First-principles data

Compound	Symmetry	System	Theory	V/N [A^3/atom]	measured
wurtzite GaP	P63mc	at 1 GPa	GFN1-xTB (tight binding)	22	GaP (F-43m) at ambient pressure: volume 20.24 Å³/atom (diffraction)
ScAlSi	Cmcm, no. 63	-	WC	17	-
Ba<sub>2</sub>CoAuN	P4/mmm, no. 123	at 4.5 GPa	DFT-PBEsol	21	-
Ba<sub>2</sub>AuSb	Fm-3m, no. 225	under biaxial strain of +4.5% in the (001) plane	rSCAN	38	-
ZrSnPtS<sub>6</sub>	Cm, no. 8	-	HSE06+D3(BJ)	20	-
Ga<sub>4</sub>AlPAs<sub>4</sub>	R3m, no. 160	under biaxial strain of -2.25% in the (0001) plane	DFT-HSE06	22	-
Ti<sub>2</sub>HfN<sub>3</sub>	Immm, no. 71	-	DFT-HSE06	10	-
Ag4InBi3Sb4	Pm	-	DFT-PBEsol	24	-
Ti<sub>2</sub>AlC	R-3m, no. 166	-	PET-OMAD-S (machine-learned potential)	14	-
Mg<sub>6</sub>GeO<sub>8</sub>	Fm-3m, no. 225	at 6 GPa	TPSS	10	-
Mo<sub>2</sub>RhAl	P4/mmm, no. 123	-	DFT-r2SCAN	15	-
HfZrO4	Cmmm	-	DFT-r2SCAN	13	-
ScCa<sub>2</sub>BiO<sub>6</sub>	R3, no. 146	-	DFT (LDA)	13	-
In<sub>4</sub>PAsSb<sub>2</sub>	Pmm2, no. 25	-	DFT-r2SCAN	31	-
Co<sub>2</sub>NiAl	P4/mmm, no. 123	-	DFT-HSE06	12	-
ordered Nb<sub>0.25</sub>Ta<sub>0.75</sub>	P4<sub>2</sub>/mmc, no. 131	-	DFT-r2SCAN	18	-
AuC2N3	Cmcm	-	rev-vdW-DF2	14	-
ScHfAl	P4/nmm, no. 129	-	r2SCAN+rVV10	22	-
Ga<sub>2</sub>GeSe	I-42d, no. 122	-	DFT-r2SCAN	24	-
Hf<sub>4</sub>Ta<sub>4</sub>Se<sub>3</sub>S	I4mm, no. 107	-	rVV10	20	-
InGa<sub>2</sub>AlP<sub>4</sub>	I-42m, no. 121	-	rVV10	22	-
NiCuTe	F-43m, no. 216	under biaxial strain of -2% in the (001) plane	optB86b-vdW	17	-
SnPbS2	P-3m1	-	r2SCAN+rVV10	26	-
La2SSeH2	P-3m1	-	HSE12	19	-